PBE+D3(BJ) predicts that a two-dimensional structure of SnSSe [P21/m] (1 layer) has a CBM depth below vacuum of 5.2 eV.

PBE+D3(BJ) gives a two-dimensional structure of WMoTe4 [Cm] (1 layer) a CBM depth below vacuum of 3.6 eV.

HSE06@PBE predicts that the (110) face of CaSeO3 [Pnma] (7.8 Å film) has a CBM depth below vacuum of 1.5 eV.

LDA gives a (001) slab of TiO2 (about 9 Å thick) a CBM depth below vacuum of 4.2 eV.

r2SCAN+D3(BJ) gives a two-dimensional structure of Ga2SeS (remark: doubtful) a CBM depth below vacuum of 3.5 eV.

PBE+D3(BJ) predicts that a (0001) film of Si3N4 (about 7 Å thick, with As for the outermost N) has a CBM depth below vacuum of 4.2 eV.

LDA predicts that a two-dimensional structure of epsilon-InSe (1 layer) has a CBM depth below vacuum of 4.7 eV. As measured, InSe (layered, R3m) has an electron affinity of 4.45 eV (few layers).

AM05 predicts that the (100) face of GeSi3 [C2/m] (6.3 Å film, hydrogen-capped) has a CBM depth below vacuum of 3.3 eV.